Simulation summary

When Bi₂NiO₆Pt [R3, rhombohedral] is calculated with HSE06, the unit cell dimension a is 5.621 angstrom and the unit-cell parameter c is 13.74 angstrom.
We ran HSE06 on a neutral Se-site vacancy (VSe) (site 1 of 2) in Ge₇S₂Se₂Te₃ [Cm, monoclinic] (56-atom cell, from the pure elements) (remark: doubtful: it includes the strain energy of another functional's geometry) and found that its defect formation enthalpy ΔHf is 2.2 eV.
We ran HISS on CoRh₄V₄(001) surface [I4/mmm, tetragonal] (3.6 Å film) (remark: doubtful: it includes the strain energy of another functional's geometry) and found that its surface energy γ is 2.7 J m-2.
When Al₄GaN₅(100) surface [I4̄, tetragonal] (3.5 Å film) is calculated with TASK, the ionization potential (IP) is 5.4 eV.
When a neutral Na-site vacancy (VNa) (site 1 of 2) in MnNa₂Se₄Sn [P4̄, tetragonal] (32-atom cell, from the pure elements) is calculated with PBEsol, the defect formation enthalpy ΔHf is 2.0 eV.
When CoNi₃(100) surface [Imm2, orthorhombic] (4.9 Å film) is calculated with HSE06 (remark: doubtful: the run may have ended in a false, metastable or unconverged electronic or spin state), the electronic DOS in a window of about ±0.2 eV centered on the Fermi energy is 0.168 states/eV per atom, the spin polarisation near the Fermi level is 18.77 % and the largest local spin magnetic moment μ_spin is 2.193 μB.
We ran HSE06 on N₃RuTa₂(101̄0) surface [P6̄2m, hexagonal] (17.7 Å film) and found that its electronic DOS in a window of about ±0.2 eV centered on the Fermi energy is 0.288 states/eV per atom.
We ran PBEsol on a Se dopant on a C site (SeC) in C₂Mg [P4₂/mnm, tetragonal] (1 in 32) and found that its total spin magnetic moment of the cell is 2 μB and its largest local spin magnetic moment μ_spin is 0.616 μB.
When a neutral Sn-site vacancy (VSn) (next to 6 Se) in SSe₇Sn₂Ti₂ [P1, triclinic] (36-atom cell) is calculated with LDA (remark: doubtful: the average over energy may be far from the value at the Fermi level itself, and can even change the other way), the electronic DOS in a window of about ±0.4 eV centered on the Fermi energy is 0.319 states/eV per atom.
When a (001) film of Ni5GeAs2 (about 11 Å thick (on the ordered crystal's own axes)) is calculated with OFR2, the work function Φ is 4.9 eV.
When S₄Sc₅Si(110) surface [I4/m, tetragonal] (17.5 Å film) is calculated with HSE12s (remark: doubtful: it includes the strain energy of another functional's geometry), the surface energy γ is 0.9 J m-2.
We ran SevenNet-0 (machine-learned potential) on Cu₂La₂O₅ [C2/m, monoclinic] and found that its mean atomic volume is 14 Å³ per atom. Measurements on Cu2La2O5 (Pbam) find a volume of 12.44 Å³/atom (10 K, diffraction).
When a neutral Ca-site vacancy (VCa) (13-fold site) in Ca₉In₄N [P1̄, triclinic] (28-atom cell, from the pure elements) is calculated with HSE06 (remark: doubtful: it includes the strain energy of another functional's geometry), the defect formation enthalpy ΔHf is 1.5 eV.
When AlMn₂Zn [P4/mmm, tetragonal] is calculated with PET-OMat-S (machine-learned potential), the bulk elastic modulus is 107 GPa.
We ran revM11 on a Hg dopant on a Cd site (HgCd) in As₃Cd₂PSi₂ [C2, monoclinic] (1 in 8) and found that its calculated maximum gap around the Fermi energy is 5.737 eV and its calculated energy of the lowest unoccupied state relative to the highest occupied state is 5.737 eV.
When a Mn dopant on a Mg site (MnMg) (4-fold site) in Mg₉Si₅ [P6₃/m, hexagonal] (1 in 18) is calculated with PBEsol, the electronic DOS in a window of about ±0.4 eV centered on the Fermi energy is 0.219 states/eV per atom, the spin polarisation near the Fermi level is -16.41 %, the total spin magnetic moment of the cell is 4.51 μB and the largest local spin magnetic moment μ_spin is 3.465 μB.
When the (11-20) surface of BaIrGeO6 [P312] (5.1 Å film) is calculated with MACE-MPA-0 (machine-learned potential) (remark: not the ground state), the surface energy γ is 0.6 J m-2.
We ran HSE06 on the (100) surface of Sc2RuZn4 [P4/nmm] (6.7 Å film) (remark: doubtful: it includes the strain energy of another functional's geometry) and found that its surface energy γ is 1.4 J m-2.
We ran r2SCAN on a neutral Ca-on-Ba antisite (CaBa) (site 1 of 5) in Ba₅Ca [Amm2, orthorhombic] (36-atom cell) and found that its electronic DOS in a window of about ±0.4 eV centered on the Fermi energy is 1.625 states/eV per atom.
We ran PBEsol on a Cu dopant on a Rh site (CuRh) in Ir₂MoRh [Cmcm, orthorhombic] (1 in 8) and found that its electronic DOS in a window of about ±0.4 eV centered on the Fermi energy is 0.702 states/eV per atom.
When Ir₇SbSi₁₀ [P1, triclinic] (far pair) is calculated with PBEsol (remark: doubtful: the reference from which the result counts may be unsound), the E(pair) − E(isolated defects) is -0.421 eV.
When Co₃Mn(112̄0) surface [P6̄m2, hexagonal] (3.7 Å film) is calculated with HSE06 (remark: doubtful: the cells may differ in a second way, such as a distortion that only some of them made, so their differences needn't come from the stated change), the largest local spin magnetic moment μ_spin is 4.172 μB.
When Ca₄Mg(110) surface [P4̄2₁c, tetragonal] (19.9 Å film) is calculated with PBEsol, the electronic DOS in a window of about ±0.2 eV centered on the Fermi energy is 1.188 states/eV per atom.
When the (010) surface of InGaAl3P5 [Imm2] (7.8 Å film) is calculated with HSE06, the ionization potential (IP) is 5.9 eV.
When Ge₄Y₃ [Cmcm, orthorhombic] is calculated with LDA, the electronic DOS in a window of about ±0.4 eV centered on the Fermi energy is 0.346 states/eV per atom.
We ran r2SCAN on GeSiSrZn₂ [I4mm, tetragonal] and found that its electronic DOS in a window of about ±0.4 eV centered on the Fermi energy is 0.182 states/eV per atom.
We ran r2SCAN on SrCa2Ga9 [R-3m] and found that its mean atomic volume is 20 Å³ per atom.
We ran TPSS on a neutral Hf-site vacancy (VHf) (site 1 of 3) in CHf₃N₆Zr₄ [P1, triclinic] (28-atom cell) and found that its electronic DOS in a window of about ±0.4 eV centered on the Fermi energy is 0.250 states/eV per atom.
We ran PBEsol on Cu₄Ge₄Ta₅ [I4/m, tetragonal] and found that its mean atomic volume is 15 Å³ per atom.
When In₂S [P2₁/m, monoclinic] is calculated with HSE06, the electronic DOS in a window of about ±0.4 eV centered on the Fermi energy is 0.175 states/eV per atom.
When Bi₂FeHfO₆(010) surface [P2₁/c, monoclinic] (12.0 Å film) is calculated with r²SCAN+rVV10, the net spin moment is 0.4 μB per atom.
We ran HSE06 on a neutral interstitial H atom (Hᵢ) in HfMg₃Ni₄ [P4/mmm, tetragonal] (32-atom cell, from the pure elements) (remark: doubtful: it includes the strain energy of another functional's geometry) and found that its defect formation enthalpy ΔHf is -0.3 eV.